formula, space group, system, theory, calculated electronic band gap [eV], experiment
Al2GaP3Ge3S3, #157, -, rVV10, 0.80, -
dhcp Pd, -, -0.8% uniaxial strain parallel to [11-20], vdW-DF-cx, 0.00, "unstrained Pd (Fm-3m): band gap 0 eV (a metal, no gap)"
Ca4Co, Pm-3m, -, DFT-PBEsol, 0.00, -
Ga2PAs, #156, -, SCAN, 1.16, "Ga2PAs (alloy, F-43m): band gap 2.0 eV (300 K)"
LaYTa2O8, #3, biaxially strained by +2.4% in the (001) plane, DFT-HSE06, 5.59, -
TeO3, R-3c, +0.8% uniaxial strain along [0001], DFT-HSE06, 2.86, "unstrained TeO3 (R-3c): optical gap 3.1 eV (at an unstated temperature, by diffuse reflectance)"
Ca2MgO3, #164, -, DD-RSH-CAM, 7.59, -
Zr3S2Se4, #164, biaxially strained by -2% in the (0001) plane, HSE06+D3(BJ), 0.34, -
D022 TaAl3, -, biaxially strained by +2% in the (001) plane, BEEF-vdW, 0.00, "unstrained TaAl3 (I4/mmm): band gap 0 eV (metallic, no gap)"
InAlB2N4, Pmm2, -, DFT-HSE06, 3.55, -
LaRuP, P4/nmm, -, GAM, 0.00, -
HgCdS2, #156, -, DFT-HSE06, 1.23, -
Ti4IrCu3, #99, -, DFT-HSE06, 0.00, -
InSb3SeTe5, Pm, -, DFT (LDA), 0.00, -
TiCo2Ga, I4/mmm, -, DFT-r2SCAN, 0.00, -
GdGaAl3, I4mm, -, PBEsol+SOC, 0.00, -
InGa3P3Sb, #6, sheared by +2.25% between the [010] and [100] axes, DFT-HSE06, 0.54, -
ZrGaSi, P-6m2, -, DFT (LDA), 0.00, -
BeHF, #24, -, DFT-r2SCAN, 6.95, -
Ba2HfPdO6, #225, -, DFT-r2SCAN, 1.46, -
RbTaO3, #148, -, DFT-HSE06, 6.07, -
NbPdGe, #189, -, DFT-HSE06, 0.00, -
AlBPSb, #156, biaxially strained by +1% in the (0001) plane, DFT-HSE06, 1.32, -
GaAl2N3, #139, biaxially strained by -1.6% in the (001) plane, LDA+SOC, 2.48, "GaAl2N3 (alloy, P63mc): band gap 4.87 eV (film, optical transmittance and reflectance)"
AuZn, #129, -, DFT-HSE06, 0.00, "AuZn (CsCl type, Pm-3m): band gap 0 eV (a metal, no gap)"
cubic spinel CdIn2O4, -, biaxially strained by +2% in the (110) plane, DFT-HSE06, 2.35, -
PbTa2O6, P4/mmm, -, r2SCAN0, 4.41, -
Y3PdHg2, P-3m1, -, DFT-HSE06, 0.00, -
Al2B3N5, #44, biaxially strained by +1% in the (001) plane, DFT-HSE06, 4.54, -
Ti4C5, I4/m, on the lattice of Ti4N5, DFT-HSE06, 0.00, -
Ti3Sn, #223, -, rev-vdW-DF2, 0.00, -
ZrTiSe5S, #6, -, HSE06+D3(BJ), 0.30, -